LDA gives cubic BaTiO3 (space group Pm-3m) a calculated direct gap Eg,dir of 1.841 eV. When it is measured, the band gap is 3.41 eV (thermal gap from high-temperature equilibrium conductivity (above 600 C), conductivity minimum vs PO2).
rev-vdW-DF2 predicts that Sc2YAl2N5 (space group C2/m) (remark: doubtful) has an electron band mass of 0.32 m_0.
RPBE predicts that MnP-type chromium phosphide (-3% biaxial strain in the (100) plane) has a calculated VBM–CBM gap of 0.00 eV.
GGA-PBEsol gives NbTi₃O₈ (space group C2/m) (-2% biaxial strain in the (001) plane) a cell volume per atom of 10.5 Å3/atom.
revTPSS predicts that KBe₂BO₃F₂ (space group R-3c) has a calculated direct gap Eg,dir of 6.572 eV. Measurements on KBe2BO3F2 (R32) find an optical gap of 8.45 eV (UV absorption edge).
GGA-PBE predicts that Al₂AsP (space group P3m1) (+3% biaxial strain in the (10-10) plane) (remark: without LO-TO splitting) has an ω_max(Γ) of 388 1/cm.
GGA-PBEsol predicts that Nb₄BCS₂ (space group P-3m1) has a cell volume per atom of 13.5 Å3/atom.
GGA-PBEsol gives MgZnO₂ (space group R-3m) (-3% uniaxial strain along [0001], other dimensions held) a min. optical phonon freq. at Γ (imag. as negative) of 185.3 1/cm and an average high-frequency dielectric constant of 3.971.
GGA-PBEsol predicts that a sheet of TiSSe (+2.4% biaxial strain in its plane) has a calculated VBM–CBM gap of 0.00 eV.
GGA-PBEsol gives Zn₄SSe₂Te (space group Pm) a calculated direct gap Eg,dir of 0.895 eV.
GGA-PBEsol predicts that Zn₅S₃Se₂ (space group Cm) has a cell volume per atom of 20.4 Å3/atom.
r²SCAN predicts that rhombohedral lanthanum aluminate (space group R-3c) has a cell volume per atom of 10.9 Å3/atom. Measurements on it find a volume of 10.85 Å³/atom (diffraction).